First-principles data

ordered MoS0.5SeTe0.5, selenium-site arsenic (As_Se) (site 2 of 2) in a sheet, 1 in 12; PBEsol; calculated widest band gap in the vicinity of the Fermi level: 1.198 eV; calculated energy separation between the highest filled and lowest empty states: 0.000 eV
red lead (Pb3O4); HSE06; calculated widest band gap in the vicinity of the Fermi level: 2.093 eV; calculated energy separation between the highest filled and lowest empty states: 2.093 eV; vs experimental value: band gap 2.25 eV (red lead)
Sr2PtH4 (No. 139); B3LYP; calculated widest band gap in the vicinity of the Fermi level: 1.941 eV; calculated energy separation between the highest filled and lowest empty states: 1.941 eV
MgBeCd2Te4 (No. 8); HSE06; calculated widest band gap in the vicinity of the Fermi level: 2.261 eV; calculated energy separation between the highest filled and lowest empty states: 2.261 eV
GaAl2B3N6 (No. 6), neutral antisite boron on the aluminum sublattice (B_Al) (site 1 of 2), 24-atom cell; HSE06; calculated widest band gap in the vicinity of the Fermi level: 4.021 eV; calculated energy separation between the highest filled and lowest empty states: 4.021 eV
Cu2ZrSTe2 (No. 2), neutral vacant tellurium site (Va_Te) (4-fold site), 24-atom cell; PBEsol0 (remark: doubtful: the moment doesn't fit the electron count, so bands are partly filled on this k-mesh); calculated widest band gap in the vicinity of the Fermi level: 0.534 eV; calculated energy separation between the highest filled and lowest empty states: 0.000 eV; net spin magnetic moment per cell: 1.5 μB; largest single-site spin moment (m_max): 0.617 μB
BeHgS2 (No. 160); HSE06; calculated widest band gap in the vicinity of the Fermi level: 1.802 eV; calculated energy separation between the highest filled and lowest empty states: 1.802 eV
rhombohedral BiAlO3 (No. 161); LC-ωPBE; calculated widest band gap in the vicinity of the Fermi level: 8.735 eV; calculated energy separation between the highest filled and lowest empty states: 8.735 eV
YInSnBr6 (No. 149); HSE06; calculated widest band gap in the vicinity of the Fermi level: 3.658 eV; calculated energy separation between the highest filled and lowest empty states: 3.658 eV
LaCuS2 (P21/c); HSE06; calculated widest band gap in the vicinity of the Fermi level: 2.193 eV; calculated energy separation between the highest filled and lowest empty states: 2.193 eV
ordered Cd0.5Hg0.5S0.5Se0.5 (No. 6), cadmium-site bismuth (Bi_Cd) (site 1 of 2), 1 in 8; HSE06; calculated widest band gap in the vicinity of the Fermi level: 0.874 eV; calculated energy separation between the highest filled and lowest empty states: 0.000 eV
MgZn5S5Te (No. 156), neutral vacant sulfur site (Va_S) (site 1 of 5), 48-atom cell; HSE06; calculated widest band gap in the vicinity of the Fermi level: 1.146 eV; calculated energy separation between the highest filled and lowest empty states: 1.146 eV
α-mercury(II) sulfide, mercury-site vanadium, 1 in 12; PBEsol; calculated widest band gap in the vicinity of the Fermi level: 0.602 eV; calculated energy separation between the highest filled and lowest empty states: 0.107 eV; vs experimental value: undoped HgS (hexagonal, P3121): band gap 2.0 eV (300 K)
AgCuCdSiTe4 (No. 82); HSE06; calculated widest band gap in the vicinity of the Fermi level: 1.228 eV; calculated energy separation between the highest filled and lowest empty states: 1.228 eV
alpha-cristobalite silicon(IV) oxide, silicon-site cadmium (Cd_Si), 1 in 8; PBE0; calculated widest band gap in the vicinity of the Fermi level: 4.878 eV; calculated energy separation between the highest filled and lowest empty states: 1.880 eV; net spin magnetic moment per cell: 2 μB; largest single-site spin moment (m_max): 0.627 μB; vs experimental value: undoped SiO2 (quartz, P3121): band gap 9.0 eV (approximate)
delafossite AgInO2 (R-3m), Cr substituting for Ag, 25% Cr; r2SCAN; calculated widest band gap in the vicinity of the Fermi level: 0.397 eV; calculated energy separation between the highest filled and lowest empty states: 0.000 eV; vs experimental value: undoped AgInO2 (3-layer polytype, R-3m): band gap 2.1 eV (powder, diffuse reflectance)
magnesium metasilicate post-perovskite, silicon-site bismuth (Bi_Si), 1 in 6; HSE06; calculated widest band gap in the vicinity of the Fermi level: 3.402 eV; calculated energy separation between the highest filled and lowest empty states: 0.000 eV; vs experimental value: undoped MgSiO3 (enstatite, Pbca): band gap 8.8 eV (300 K, normal-incidence specular reflectance)
delta-strontium metasilicate, strontium-site yttrium (Y_Sr) (site 3 of 3), 1 in 6; HSE06; calculated widest band gap in the vicinity of the Fermi level: 4.927 eV; calculated energy separation between the highest filled and lowest empty states: 0.425 eV; net spin magnetic moment per cell: 1 μB; largest single-site spin moment (m_max): 0.332 μB
ordered ZnSe0.5Te0.5 (No. 25); RS-DDH; calculated widest band gap in the vicinity of the Fermi level: 1.731 eV; calculated energy separation between the highest filled and lowest empty states: 1.731 eV; vs experimental value: ZnSe0.5Te0.5 (alloy, F-43m): band gap 2.3 eV
Zn4S2SeTe (Pm), Cl substituting for S (site 1 of 2), under -2.4% of biaxial strain in the (001) plane ({10-10} on the underlying hexagonal axes), 1 in 8; HSE06; calculated widest band gap in the vicinity of the Fermi level: 1.345 eV; calculated energy separation between the highest filled and lowest empty states: 0.000 eV
In3GaAl3N7 (No. 160), neutral vacant indium site (Va_In) (site 3 of 3), 42-atom cell; HSE06; calculated widest band gap in the vicinity of the Fermi level: 0.572 eV; calculated energy separation between the highest filled and lowest empty states: 0.572 eV; net spin magnetic moment per cell: 3 μB; largest single-site spin moment (m_max): 0.532 μB
Na2HgBr4 (No. 65), neutral mercury interstitial (Hg_i), 28-atom cell; HSE06; calculated widest band gap in the vicinity of the Fermi level: 1.540 eV; calculated energy separation between the highest filled and lowest empty states: 1.206 eV
ordered AuBr0.5I0.5, nanosheet; HISS; calculated widest band gap in the vicinity of the Fermi level: 3.274 eV; calculated energy separation between the highest filled and lowest empty states: 3.274 eV
CsYbI3 (Pnma); DD-r²SCANH (remark: 4f levels left out); calculated widest band gap in the vicinity of the Fermi level: 6.094 eV; calculated energy separation between the highest filled and lowest empty states: 6.094 eV